First-principles data

Task: estimate the r2SCAN+U+rVV10 shifted to the HSE06 gap result for monoclinic LiCrBr$_{4}$ [P2/m].
Answer: refractive index at long wavelengths 2.09, electronic permittivity 4.37, refractive index at 589 nm 2.22, birefringence at long wavelengths 0.064, birefringence at 589 nm 0.071 and onset of direct absorption at 1 per μm 2.84 eV

Q: What does r2SCAN shifted to the HSE06 gap give for cubic BaTiO3 [Pm-3m]?
A: The refractive index at long wavelengths is 2.31, the electronic permittivity is 5.33, the refractive index at 589 nm is 2.42, the Abbe number is 15, the onset of direct absorption at 1 per μm is 3.31 eV and the theoretical onset above band gap is 0.09 eV.
In the lab, it shows a refractive index of 2.4 (cubic perovskite, single crystal). In the lab, BaTiO3 (P4mm) shows an electronic permittivity of 5.76 (square of refractive index).

Task: estimate the r2SCAN+rVV10 shifted to the HSE06 gap result for Cs2TlTcCl6 [Fm-3m].
Answer: refractive index at long wavelengths 1.90, electronic permittivity 3.61, refractive index at 589 nm 1.94, onset of direct absorption at 1 per μm 2.04 eV, theoretical onset above band gap 0.00 eV and onset of direct absorption at 10 per μm 4.71 eV

Q: What does r2SCAN shifted to the HSE06 gap give for filled skutterudite UFe₄P₁₂?
A: The refractive index at long wavelengths is 4.17, the electronic permittivity is 17.4, the refractive index at 589 nm is 5.12, the onset of direct absorption at 1 per μm is 1.49 eV, the theoretical onset above band gap is 0.41 eV and the onset of direct absorption at 10 per μm is 2.08 eV.
When it is measured, the electronic permittivity is 17 (filled skutterudite, cubic, single crystal, infrared reflectance with Kramers-Kronig analysis).

Task: estimate the r2SCAN shifted to the HSE06 gap result for triclinic Ag$_{2}$PdSnF$_{8}$ [P-1].
Answer: refractive index at long wavelengths 1.67, electronic permittivity 2.80, refractive index at 589 nm 1.73, birefringence at long wavelengths 0.214, birefringence at 589 nm 0.289 and Abbe number 13

Task: estimate the r2SCAN+rVV10 shifted to the HSE06 gap result for monoclinic Ba$_{2}$CaAl$_{2}$P$_{4}$ [C2/m].
Answer: refractive index at long wavelengths 2.88, electronic permittivity 8.31, refractive index at 589 nm 3.26, birefringence at long wavelengths 0.058, birefringence at 589 nm 0.297 and onset of direct absorption at 1 per μm 1.30 eV

Task: estimate the r2SCAN shifted to the HSE06 gap result for orthorhombic Na$_{2}$Pb$_{2}$(CO$_{3}$)$_{3}$ [Amm2].
Answer: refractive index at long wavelengths 1.76, electronic permittivity 3.11, refractive index at 589 nm 1.80, birefringence at long wavelengths 0.087, birefringence at 589 nm 0.098 and Abbe number 33

Q: What does r2SCAN+rVV10 shifted to the HSE06 gap give for monoclinic Na$_{2}$Y$_{2}$NpSe$_{6}$ [C2/m]?
A: The refractive index at long wavelengths is 2.36, the electronic permittivity is 5.56, the refractive index at 589 nm is 2.53, the birefringence at long wavelengths is 0.194, the birefringence at 589 nm is 0.269 and the onset of direct absorption at 1 per μm is 2.62 eV.

Task: estimate the r2SCAN shifted to the HSE06 gap result for cubic BaPuO$_{3}$ [Pm-3m].
Answer: refractive index at long wavelengths 2.01, electronic permittivity 4.05, refractive index at 589 nm 2.05, Abbe number 36, onset of direct absorption at 1 per μm 4.10 eV and theoretical onset above band gap 0.63 eV

Q: What does r2SCAN+U shifted to the HSE06 gap give for monoclinic Ag$_{5}$Co$_{2}$F$_{12}$ [C2/m]?
A: The refractive index at long wavelengths is 2.08, the electronic permittivity is 4.31, the refractive index at 589 nm is 2.47, the birefringence at long wavelengths is 0.640, the birefringence at 589 nm is 0.563 and the onset of direct absorption at 1 per μm is 1.60 eV.

Task: estimate the r2SCAN+U shifted to the HSE06 gap result for FrCr(CO3)2 [R-3].
Answer: refractive index at long wavelengths 1.73, electronic permittivity 3.00, refractive index at 589 nm 1.76, birefringence at long wavelengths 0.191, birefringence at 589 nm 0.208 and Abbe number 37

Task: estimate the r2SCAN+rVV10 shifted to the HSE06 gap result for monoclinic Rb$_{2}$Li$_{3}$Br$_{5}$ [C2/m].
Answer: refractive index at long wavelengths 1.70, electronic permittivity 2.87, refractive index at 589 nm 1.72, birefringence at long wavelengths 0.004, birefringence at 589 nm 0.005 and Abbe number 39

Q: What does r2SCAN shifted to the HSE06 gap give for monoclinic RbAcHgO$_{3}$ [P2$_{1}$/m]?
A: The refractive index at long wavelengths is 1.86, the electronic permittivity is 3.45, the refractive index at 589 nm is 1.90, the birefringence at long wavelengths is 0.242, the birefringence at 589 nm is 0.274 and the Abbe number is 25.

Q: What does r2SCAN+rVV10 shifted to the HSE06 gap give for C10H16B2N2O2 [C2/c]?
A: The refractive index at long wavelengths is 1.71, the electronic permittivity is 2.91, the refractive index at 589 nm is 1.75, the birefringence at long wavelengths is 0.300, the birefringence at 589 nm is 0.342 and the Abbe number is 25.

Task: estimate the r2SCAN+U shifted to the HSE06 gap result for double perovskite Sr$_{2}$NiIrO$_{6}$ [P2$_{1}$/c].
Answer: refractive index at long wavelengths 2.53, electronic permittivity 6.40, refractive index at 589 nm 3.20, birefringence at long wavelengths 0.045, birefringence at 589 nm 0.255 and onset of direct absorption at 1 per μm 2.04 eV

Q: What does r2SCAN+rVV10 shifted to the HSE06 gap give for monoclinic Li$_{2}$Tl$_{2}$NpSe$_{4}$ [C2/m]?
A: The refractive index at long wavelengths is 2.67, the electronic permittivity is 7.13, the refractive index at 589 nm is 3.04, the birefringence at long wavelengths is 0.132, the birefringence at 589 nm is 0.196 and the onset of direct absorption at 1 per μm is 2.20 eV.